Crystal, Symmetry, Case, Theory, Remark, Result, lab value
tetragonal Sc2HfPd, P4/mmm, lattice parameters set to Sc2HfCu values, r²SCAN, -, resistivity at 300 K 46 μΩ cm, -
Ti2NiAg, P4/mmm, on the lattice of Sc2NiAg, HSE12s, -, net magnetic moment 0.9 μB per atom, -
AuC2N3, Cmcm, -2.4% biaxial strain in the (001) plane, rVV10, -, volume 14 Å³ per atom, -
Ba4Hg, I4/m, -, HSE06, -, lowest optical phonon at the zone centre (negative if imaginary) 41.29 cm⁻¹, -
rhombohedral Hf2TiSe6, R-3, -, vdW-DF3-opt1, doubtful: it includes the strain energy of another functional's geometry, formation energy -1.3 eV per atom, -
orthorhombic In4BSb5, Imm2, "+1% biaxial strain parallel to (001), zero out-of-plane strain", PET-OMAD-S (machine-learned potential), -, lowest optical phonon at the zone centre (negative if imaginary) 34.04 cm⁻¹, -
cubic TaNi2Al, Fm-3m, +1% (001) biaxial strain, EAM (force field), -, "energy relative to the unstrained cell 0.403 meV/atom; mean in-plane stress, positive in tension 0.522 GPa", -
tetragonal LaMgPtGe2, I-4m2, lattice parameters set to SrMgPtGe2 values, r²SCAN, -, resistivity from phonons at 300 K (in the basal plane) 22.02 μΩ cm; resistivity from phonons at 300 K (along c) 27.23 μΩ cm; electron-phonon coupling constant λ 0.311; electrons' mean free path at 300 K 10.10 nm, -
rock-salt gallium phosphide, -, -, r²SCAN, without LO-TO splitting, highest zone-center phonon frequency 136 cm⁻¹, "GaP (F-43m): highest zone-centre phonon = 366 cm⁻¹ (300 K, infrared reflectivity)"
MgTi5, P-6m2, at 10 GPa, MS-PBEl, -, density of states within about 0.2 eV of the Fermi level 0.861 states/eV per atom, -
monoclinic Sc4SbTe4, C2/m, -, vdW-DF-cx, -, density of states within about 0.2 eV of the Fermi level 0.356 states/eV per atom, -
trigonal BaCa2Br6, P-31m, "under uniaxial strain of +2.4% in the [0001] direction, other dimensions fixed", HSE06, without LO-TO splitting, highest zone-center phonon frequency 202 cm⁻¹, -